{"compound": "MnIrCoGe", "space_group": "F-43m", "method": "r2SCAN", "net magnetic moment [μB/atom]": 1.3}
{"compound": "BaCaSeS", "space_group": "P1", "method": "r2SCAN", "remark": "doubtful", "mean electron effective mass [m_e]": 0.43}
{"compound": "GeSi5", "space_group": "P3m1", "system": "-0.75% (0001) biaxial strain", "method": "r2SCAN", "volume [Å³/atom]": 20}
{"compound": "α-dilithium oxide", "method": "PET-OMAD-S (machine-learned potential)", "shear modulus (Hill average) [GPa]": 69.39, "Young's modulus (Hill average) [GPa]": 160.8, "elastic constant C11 [GPa]": 203.7, "elastic constant C12 [GPa]": 15.98, "elastic constant C44 [GPa]": 56.59, "Poisson's ratio (Hill average)": 0.159, "expt.": "Young's modulus = 140 GPa (ceramic), C11 = 202 GPa (300 K, inelastic neutron scattering), C12 = 25 GPa, C44 = 67 GPa"}